DFT results

GGA-PBEsol gives SiGe in P3m1, no. 156 (sheared by +1.5% between the [1-100] and [0001] axes) a ⟨dNN⟩ of 2.388 Å, a distance from germanium to the closest atom in its first coordination shell of 2.385 Å and a longest center-to-vertex distance in the Ge coordination polyhedron of 2.423 Å.
HSE predicts that a sheet of SnSSe has a computed direct band gap of 2.249 eV.
CHGNet 0.3.0 (machine-learned potential) predicts that NaCuSe in P4/nmm has a lowest zone-centre optic mode frequency (negative when imaginary) of 40.49 1/cm.
GGA-PBEsol predicts that NbO2 in Fm-3m, no. 225 has a volume of 10 Å3/atom. Experiment gives NbO2 (I41/a) a volume of 11.68 Å³/atom (diffraction).